## tetragonal Rh₄Cr₃ (space group I4/mmm)
AM05 results
computed band gap: 0.00 eV

## trigonal NiSe₂ (nickel diselenide) (space group P3̄m1)
DFT-r2SCAN results
computed band gap: 0.00 eV

## tetragonal CdHg₂STe₂ (space group I4̄m2), on the lattice of Hg2ZnSTe2
HSE12 results
computed band gap: 0.94 eV

## hexagonal InNaPH (space group P6₃mc)
r2SCAN-L results
computed band gap: 1.84 eV

## rhombohedral ordered In₀.₂Al₀.₈P₀.₈As₀.₂ (space group R3m)
MS2 results
computed band gap: 1.53 eV

## orthorhombic Ni₄PtCo₂Fe (space group Pmmm)
v2-sregTM results
computed band gap: 0.00 eV

## tetragonal MoTi₂Zr (space group P4/mmm)
SCAN results
computed band gap: 0.00 eV

## orthorhombic AlCu₂Sc₂ (space group Immm)
DFT-HSE06 results
computed band gap: 0.00 eV

## Zr6AlGaP (space group P-6)
DFT-r2SCAN results
computed band gap: 0.00 eV

## orthorhombic ordered Cd₀.₂₅Hg₀.₂₅Zn₀.₅S (space group Fmm2)
PBE0-1/3 results
computed band gap: 3.32 eV

## TiV4 (space group Fmmm)
DFT-PBEsol results
computed band gap: 0.00 eV

## tetragonal Al₉NiRu₂Ta₄ (space group P4mm)
HSE12s results
computed band gap: 0.00 eV

## hexagonal MoO₃ (molybdenum trioxide) (space group P6/mmm)
DFT-HSE06 results
computed band gap: 0.00 eV
lab value: MoO3 (orthorhombic alpha-MoO3, Pnma): band gap = 3.2 eV

## hexagonal Al₃Pd₂ (space group P6₃/mmc)
DFT-HSE06 results
computed band gap: 0.00 eV

## tetragonal Mo₅Ge₃ (space group I4/mcm), -1.5% uniaxial strain along [110]
HSEsol results
computed band gap: 0.00 eV
lab value: unstrained Mo5Ge3 (I4/mcm): band gap = 0 eV (metallic, no gap)

## rhombohedral InMoMg₂O₆ (space group R3)
DFT-PBEsol results
computed band gap: 0.00 eV

## rhombohedral AlNiAg₂Sc₄ (space group R3̄m)
HSEsol+SOC results
computed band gap: 0.00 eV

## trigonal Sn₂TiSc₃N₂ (space group P3m1)
mBEEF results
computed band gap: 0.00 eV

## tetragonal ordered Ba₀.₅Sr₀.₅Co₂P₄ (space group P4/mmm), +1% biaxial strain in the (001) plane
optB86b-vdW results
computed band gap: 0.00 eV

## tetragonal ordered TiCuGe₀.₅Si₀.₅Sb (space group P4̄m2), on the lattice of Zr2Cu2GeSiSb2
r2SCAN+SOC results
computed band gap: 0.00 eV

## triclinic ordered SnS₁.₅Se₀.₅ (space group P1̄)
rev-vdW-DF2 results
computed band gap: 0.58 eV

## orthorhombic AlGaZn₂La (space group Imm2), +0.5% biaxial strain in the (001) plane
rev-vdW-DF2 results
computed band gap: 0.00 eV

## trigonal WGaScO₆ (space group P3̄1c)
DFT-PBEsol results
computed band gap: 2.64 eV

## orthorhombic AlGa₆PSb₆ (space group Imm2), -2% biaxial strain in the (001) plane
DFT-HSE06 results
computed band gap: 0.96 eV